Calculated properties

anatase titania | DFT (PBEsol) | volume per atom 11.3 A^3/atom [expt.: volume 11.35 Å³/atom (298 K, diffraction)]
GeScBiTe4 in I-4m2, +1% uniaxial strain along [001] | r2SCAN meta-GGA | volume per atom 32.1 A^3/atom
CuHP2O6 in No. 155 | PBE+D3(BJ) (remark: doubtful: it includes the strain energy of another functional's geometry) | enthalpy of formation -0.92 eV per atom
Cs2FCl in R-3m, +2.4% biaxial strain in the (0001) plane | DFT (PBEsol) | total energy per atom referenced to zero strain 2.671 meV per atom | average in-plane stress (tensile positive) 0.550 GPa
hcp Mg in P63/mmc, +1.5% uniaxial strain along [11-20] | MACE-MPA-0 (machine-learned potential) | total energy per atom referenced to zero strain 0.691 meV per atom | uniaxial stress σ (positive in tension) 0.629 GPa
CdHgBr2I2 in P-4m2, -3% biaxial strain in the (001) plane | PBE+D3(BJ) (remark: without LO-TO splitting) | ω_max(Γ) 177 cm⁻¹
CdTeMoO6, nanosheet, +1.5% uniaxial strain in its plane, at right angles to a shortest lattice vector | PET-OMat-S (machine-learned potential) | total energy per atom referenced to zero strain -0.476 meV per atom | uniaxial membrane stress (negative in compression) 0.087 N/m
SiGa in No. 221 | r2SCAN meta-GGA (remark: doubtful) | density of electronic states g(E) within roughly 0.2 eV on either side of the Fermi level 0.412 states/eV per atom